Calculations on Ba4ZnCd3Sn4 in Imm2, No. 44 with PBEsol yield an atomic volume of 32 Å3/atom.

With MS2, we obtain for CaCuSiGe2 in I4mm, No. 107 a DOS within ~0.2 eV of E_F of 0.215 states/eV per atom.

Calculations on BaBi2Se4 in R-3m with r²SCAN+rVV10 yield a lowest zone-centre optic mode frequency (negative when imaginary) of 26.46 cm⁻¹.

Calculations on Be2Si2BiSb3 in C2, No. 5 with r2SCAN yield an average distance from Sb to its 4 nearest neighbors of 2.523 Å and an average distance from Bi to its 4 nearest neighbors of 2.599 Å.

Calculations on MgBeSe2 in I-42d with r2SCAN yield an atomic volume of 21 Å3/atom.

With HSE12, we obtain for AuZn in Pmma (remark: doubtful) a calculated VBM–CBM gap of 0.0 eV. When AuZn (CsCl type, Pm-3m) is measured, the band gap is 0 eV (a metal, no gap).

With HSE06, we obtain for Ta2ZrSi3C6 in P3m1 an atomic volume of 13 Å3/atom.

With r2SCAN, we obtain for TaTiWMo in P4mm, No. 99 an atomic volume of 16 Å3/atom.

With r2SCAN, we obtain for L12 CrNi3 an atomic volume of 11 Å3/atom.

With r2SCAN, we obtain for tetracobalt nitride (Co4N) in Pm-3m, No. 221 (-2% uniaxial strain along [111]) a lattice constant a of 3.698 Å, a crystallographic density D_x of 8.205 g/cc, a mean nearest-neighbour (NN) spacing of 1.997 Å, a shortest Co–neighbor distance in the first coordination shell of 1.849 Å, a longest Co bond length in the first coordination shell of 2.638 Å and an average strain perpendicular to the loading direction of 0.734 %. Measurements on unstrained Co4N (Pm-3m) find a = 3.738 Å.

Calculations on CAS2 (CaAl2Si2O8) in P-3, No. 147 with r²SCAN+D3(BJ)-ATM yield a calculated VBM–CBM gap of 5.7 eV.

Calculations on MgAg2GeSSe3 in Cm, No. 8 with r2SCAN yield a formation energy per atom of -0.6 eV atom⁻¹.

Calculations on Sr2ZrSnO6 in C2/m, No. 12 with MACE-MPA-0 (machine-learned potential) yield a VRH shear modulus G of 75.48 GPa, a Hill-averaged Young's modulus of 193.0 GPa, a Voigt-Reuss-Hill Poisson ratio ν_VRH of 0.279, a longitudinal sound speed in the polycrystalline material of 6.573 km/s, a polycrystalline transverse sound velocity of 3.642 km/s and an elastic Debye temperature θ_D of 500.7 K.

With PBEsol, we obtain for Gd3C in Immm, No. 71 an atomic volume of 25 Å3/atom.

Calculations on chalcopyrite lithium indium telluride in I-42d, No. 122 (+2.4% biaxial strain in the (110) plane, other dimensions held) with PET-OMat-S (machine-learned potential) yield an energy relative to the unstrained structure of 6.404 meV/atom and a mean in-plane stress (negative in compression) of 1.202 GPa.

Calculations on dinickel boride (Ni2B) in P6_3/mmc, No. 194 with r2SCAN yield a lowest zone-centre optic mode frequency (negative when imaginary) of 79.45 cm⁻¹.

Calculations on Zr6In3CAs2 in Cm, No. 8 with MACE-MPA-0 (machine-learned potential) yield a polycrystalline transverse sound velocity of 2.590 km/s and an elastic Debye temperature θ_D of 311.3 K.

With HISS, we obtain for ScPbIO6 in P312 an electron band mass of 0.74 mₑ.

Calculations on SrLaPSe in R3m, No. 160 with PBEsol (remark: doubtful) yield a static ε_r of 20.

Calculations on BaCaPdGa in R3m, No. 160 with PET-OMAD-S (machine-learned potential) yield an elastic constant C44 of 3.86 GPa, a Voigt-Reuss-Hill Poisson ratio ν_VRH of 0.396, a longitudinal sound speed in the polycrystalline material of 2.817 km/s, a polycrystalline transverse sound velocity of 1.170 km/s and an elastic Debye temperature θ_D of 124.2 K.

With optB88-vdW, we obtain for K2InGaS4 in I-4, No. 82 an electron band mass of 0.34 mₑ.

With PBEsol, we obtain for Ga3Al5As4P4 in R3m, No. 160 a polycrystalline transverse sound velocity of 3.460 km/s and an elastic Debye temperature θ_D of 411.6 K.

With HSE06, we obtain for Ti3NbMoAl3 in P4mm, No. 99 a formation energy per atom of -0.2 eV atom⁻¹.

With PET-MAD-S 1.6 (machine-learned potential), we obtain for cubic magnesium silicide (at 1.5 GPa) (remark: without LO-TO splitting) a highest phonon wavenumber at q = 0 (without LO–TO splitting) of 297 cm⁻¹. In the lab, Mg2Si (Fm-3m) at ambient pressure shows a highest zone-centre phonon of 266.9 cm⁻¹ (300 K, infrared-active TO mode).

Calculations on In4AlP3N2 in Cm, No. 8 with PBEsol yield a bulk modulus K of 91 GPa.

With PBEsol, we obtain for Ir2PtNiAl2 in P4mm, No. 99 a DOS within ~0.4 eV of E_F of 0.788 states/eV per atom.

Calculations on NaRhS2 in P-3m1, No. 164 with PET-OMat-S (machine-learned potential) (remark: without LO-TO splitting) yield a highest phonon wavenumber at q = 0 (without LO–TO splitting) of 317 cm⁻¹.

With r²SCAN+rVV10, we obtain for InSbS3 in C2/m, No. 12 (+0.5% biaxial strain in the (100) plane) a calculated E_g (direct) of 1.472 eV.

With mBEEF, we obtain for In3AlAsSb3 in P3m1, No. 156 a DOS within ~0.2 eV of E_F of 0.026 states/eV per atom.

With PET-OMat-S (machine-learned potential), we obtain for Mg2AuNi in P4/mmm, No. 123 a VRH shear modulus G of 26.23 GPa, a Hill-averaged Young's modulus of 71.31 GPa, an elastic constant C11 of 135.9 GPa, an elastic constant C12 of 32.02 GPa, an elastic constant C13 of 83.58 GPa and an elastic constant C33 of 95.88 GPa.

Calculations on CaAuBi in P6_3mc, No. 186 with PBEsol yield a crystallographic density D_x of 9.719 g/cc, a mean nearest-neighbour (NN) spacing of 2.938 Å, a lattice constant a of 4.776 Å, a cell length c of 7.717 Å and a ⟨d_NN⟩ (Bi site, 10-fold coordination) of 3.189 Å.

With r2SCAN, we obtain for alpha-tin monoxide in P4/nmm, No. 129 (-3% uniaxial strain along [110], other dimensions held) a DOS within ~0.2 eV of E_F of 0.048 states/eV per atom.